Calculated properties

Ti5Ir3 in P4/mmm / r2SCAN / magnetic moment per atom: 0.00 Bohr magnetons per atom
ordered Cd0.5Zn0.5Se0.25S0.75 in C2 / strained cells' levels (r2SCAN, without spin-orbit coupling) / conduction-band deformation potential: 5.1 eV
α-Ta5Si3 in I4/mcm / r2SCAN+rVV10 / density ρ: 13.09 g/cm3 / energy above the convex hull of competing phases: 52 meV per atom / atomization energy per atom: 7.65 eV/atom / DOS at the Fermi level: 0.42 per eV per atom; vs experiment: density = 13.03 g/cm³ (α, B3Cr5 type)
milotaite (PdSbSe) / PBEsol / cell volume per atom: 21.0 A^3/atom; vs experiment: volume = 21.02 Å³/atom (diffraction)
CsCl-type LiAg / r2SCAN / cell volume per atom: 15.6 A^3/atom; vs experiment: volume = 15.90 Å³/atom (diffraction)
Ta2Te in P4/nmm / rev-vdW-DF2 / formation enthalpy: -0.20 eV/atom
CdGa4Sb4S in R3m / HSE06 / theoretical energy gap: 0.69 eV
NaGdCu2F8 in I422 / r2SCAN+U / bulk modulus K: 71 GPa
ordered Hf0.5Zr0.5Mo2 in F-43m / linear response in r2SCAN / λep (r2SCAN): 0.28
BiTa7O19 in P-6c2 / HSE06 / theoretical lowest direct bandgap: 4.53 eV
ZrTa2C3 in P-3m1, spin-orbit: if heavy / Eliashberg theory (on r2SCAN's linear response, with PBEsol's spin-orbit correction) / superconducting Tc within the isotropic approximation to Eliashberg theory: 6.4 K / superconducting transition temperature from anisotropic Eliashberg theory in r2SCAN, including any correction for spin-orbit coupling: 6.4 K / electron-phonon coupling parameter λel-ph: 0.69 / logarithmic average phonon frequency ω_log in r2SCAN, including any spin-orbit correction: 25.6 meV / r2SCAN electronic specific heat coefficient γ, including any spin-orbit correction: 6.36 mJ/(mol K²) / r2SCAN London penetration depth λL in the clean limit, including any SOC correction: 41 nm
SrSn2O5 in Pbam / r2SCAN / bulk modulus K: 119 GPa
(13-1)-oriented CaGeN surface in C2/m / r2SCAN / ionization potential: 2.91 eV
CaF2-type NiSi2 / r2SCAN, quasi-harmonic to first order / direction-averaged linear expansion coefficient αL(300 K) computed with the r2SCAN functional: 9.89 ppm/°C / r²SCAN mean coefficient of linear thermal expansion (CLTE) between 300 and 1000 K: 11.1 ppm/°C / r2SCAN Grüneisen parameter γ at 300 K: 1.72 / r2SCAN thermal pressure coefficient at 300 K: 4.68 MPa/K; vs experiment: linear thermal expansion coefficient = 12.06 10⁻⁶/K
InGa2N3 in Cmc21 / r2SCAN / optical dielectric constant calculated with r2SCAN: 6.13; vs experiment: InGa2N3 (alloy, P63mc): electronic permittivity = 5.48 (film, NIR-UV spectroscopic ellipsometry)
SrLu2O4 in Cmcm / r2SCAN / shear modulus μ: 74 GPa / elastic modulus: 188 GPa
PtO in P42/mmc, start: r²SCAN / G0W0's levels and their symmetry (from r2SCAN, with HSE06's spin-orbit coupling) / energy margin of the topological classification (G0W0): 0.35 eV / E_inv (G0W0, negative for inverted bands): 0.35 eV
(10-10)-oriented CuNbO3 surface in R3c / r2SCAN+U / surface energy per unit area: 0.79 J/m2
NaMgSb in P4/nmm / the Wannier-Mott model (on r2SCAN's masses and permittivity) (remark: by the Wannier-Mott model) / theoretical excitonic binding energy entering the optical bandgap: 0.04 eV
ZrVO4 in P2/c / r2SCAN+DMFT at 600 K with no U on the anions / DMFT absorption onset (α = 5 μm⁻¹) in the insulating state: 3.2 eV / DMFT solar absorptance of a 200 nm film: 37 % / optical absorption coefficient α at λ = 633 nm (DMFT): 2.6 per μm / reflectivity at 633 nm (DMFT): 19 %
MnPtZn2 in Pmmn / r2SCAN / density ρ: 11.14 g/cm3 / energy above the convex hull of competing phases: -39 meV per atom / atomization energy per atom: 3.46 eV/atom / DOS at the Fermi level: 0.28 per eV per atom
Ni5Se8 in F-43m / r2SCAN+rVV10 / bulk modulus K: 75 GPa
NaCaTiTaO6 in Pc / r2SCAN / bulk modulus K: 161 GPa
(0001)-oriented 1T-PdSe2 surface / r2SCAN / surface energy per unit area: 0.11 J/m2